| Crystal | Space group | System | Functional | Remark | Result | measured |
|---|---|---|---|---|---|---|
| Mg2SnZn2Te5 | Imm2 | on the lattice of Cd2SnZn2Te5 | r2SCAN | - | computed smallest valence-to-conduction band gap at the same k-point 1.639 eV | - |
| elemental selenium | P3121, #152 | - | rev-vdW-DF2 | doubtful | average volume per atom 25.9 Å3/atom | volume 27.10 Å³/atom (diffraction) |
| Li2Al | Cmcm, #63 | lattice parameters set to Li2Ga values | PBEsol | without LO-TO splitting | top zone-centre optical mode 452 cm-1 | - |
| LaHg3Al | I4mm | - | HSE06 | - | computed band gap 0.00 eV | - |
| L12 PtNi3 | Pm-3m, #221 | - | HSEsol | doubtful: the run may have ended in a false, metastable or unconverged electronic or spin state | lowest zone-center optical phonon frequency (negative if imaginary) 149.8 cm-1 | - |
| NbAuAg | Cmme, #67 | - | optB88-vdW | doubtful: it includes the strain energy of another functional's geometry | formation energy -0.10 eV/atom | - |
| ScPt8 | I4/mmm, #139 | - | PBEsol | - | bulk elastic modulus 259 GPa | - |
| AlB2-type niobium diboride | - | - | PBEsol | - | formation energy -0.79 eV/atom | formation enthalpy -246.9 kJ/mol, or -0.853 eV/atom (hexagonal) |
| ordered CrS1.5Se0.5 | P3m1, #156 | under 4 GPa | PET-MAD-S 1.6+D3(BJ) (machine-learned potential) | - | lowest zone-center optical phonon frequency (negative if imaginary) 49.14 cm-1 | - |
| HfVW | P4/nmm, #129 | - | PBEsol | - | mean density of states in a window of roughly ±0.2 eV centred on EF 1.250 states/eV per atom; GH 41.16 GPa; Young's modulus (Voigt–Reuss–Hill average) 114.3 GPa; elastic modulus C11 273.3 GPa; elastic modulus C12 125.9 GPa; elastic modulus C13 128.7 GPa | - |
| ε-Au3In | - | [001] axis strained uniaxially by -3% | TM | doubtful | strain energy Es 3.900 meV atom⁻¹ | - |
| La2ZrScGe2 | Immm | - | PBEsol | - | computed band gap 0.00 eV | - |
| stannite Cu2ZnSiTe4 | I-42m | - | BLYP+D3(BJ)-ATM | - | average volume per atom 26.2 Å3/atom | - |
| Hf2CuNi | Amm2 | - | SevenNet-0 (machine-learned potential) | - | average volume per atom 16.7 Å3/atom | - |
| TiZnIr2 | P4/mmm, #123 | - | LDA | - | mean density of states in a window of roughly ±0.4 eV centred on EF 0.191 states/eV per atom | - |
| Y3Rh2Ag | P4/mmm, #123 | biaxially strained by +0.75% in the (001) plane | PBEsol | - | a 3.437 Å; lattice parameter c 10.51 Å; ρ 7.762 g/cm3; average nearest-neighbor distance 2.962 Å; distance from yttrium to the closest atom in its first coordination shell 2.926 Å; largest Y–ligand distance in the first coordination shell 3.437 Å | - |
| wurtzite MgTe | P63mc | - | HSE06 | - | average volume per atom 33.7 Å3/atom | volume 32.42 Å³/atom (diffraction) |
| Sc3Ni2Ga | P4/mmm, #123 | - | PET-OMat-S (machine-learned potential) | - | GH 45.02 GPa; Young's modulus (Voigt–Reuss–Hill average) 116.7 GPa; elastic modulus C11 150.0 GPa; elastic modulus C12 64.29 GPa; elastic modulus C13 75.08 GPa; elastic modulus C33 130.1 GPa | - |
| PtCdAgZn | P4mm | - | PBEsol | doubtful | average band velocity magnitude at EF 8.313 10⁵ m/s | - |
| CsAg3Br4 | Pm-3m | - | PBEsol | doubtful | mean electronic dielectric constant ε∞ 5.275; zero-frequency electronic refractive index (directional average) 2.297 | - |
| Mo2S2SeTe | Cm | - | LDA (VWN) | - | hole effective mass (harmonic mean over directions) 0.945 m0 | - |
| Mg3Co2Cu | Cmmm | - | r2SCAN | - | average volume per atom 13.8 Å3/atom | - |
| IrNi7 | Fm-3m, #225 | - | PBEsol | - | bulk elastic modulus 244 GPa | - |
| YScP2 | R-3m | - | r2SCAN | without LO-TO splitting | top zone-centre optical mode 326 cm-1 | - |